DFT results

According to PET-OMat-S (machine-learned potential), Bi$_{2}$FeO$_{6}$Ru in C2/m (at 4.5 GPa) has an atomic volume of 12 Å³ per atom. According to DFT-PBEsol, AlNbO$_{4}$ in P2$_{1}$/c (at 6 GPa) has an atomic volume of 9 Å³ per atom. According to MACE-MPA-0 (machine-learned potential), CdSnSeTe in R3m has an atomic volume of 28 Å³ per atom. According to SevenNet-0 (machine-learned potential), ordered CdS$_{0.5}$Te$_{0.5}$ in P3m1 has an atomic volume of 31 Å³ per atom. According to SevenNet-0 (machine-learned potential), CdMnTi2O6 in R3 has an atomic volume of 12 Å³ per atom. At the DFT-PBEsol level, Pb2SiC in Cm shows an atomic volume of 21 Å³ per atom. According to DFT-PBEsol, FLi$_{2}$MnO$_{2}$ in Cc (-1% biaxial strain in the (001) plane) has an atomic volume of 9 Å³ per atom. According to MACE-MPA-0 (machine-learned potential), CuGaAsCl in Cc (+1.5% uniaxial strain along [010]) has an atomic volume of 24 Å³ per atom. According to PET-OMat-S (machine-learned potential), rock-salt PbSe in Fm$\bar{3}$m (+1.6% biaxial strain in the (110) plane) has an atomic volume of 31 Å³ per atom. Experimentally, unstrained PbSe (Fm-3m) has a volume of 28.45 Å³/atom (120 K, diffraction). At the DFT-PBEsol level, GeNb$_{2}$S in Imm2 shows an atomic volume of 16 Å³ per atom. According to DFT-PBE, B2 AlRh in Pm$\bar{3}$m (at 2.5 GPa) has an atomic volume of 13 Å³ per atom. At the MACE-MPA-0 (machine-learned potential) level, YNbO4 in P-4m2 shows an atomic volume of 12 Å³ per atom. In experiments on YNbO4 (C2/c), the volume is 12.22 Å³/atom (diffraction).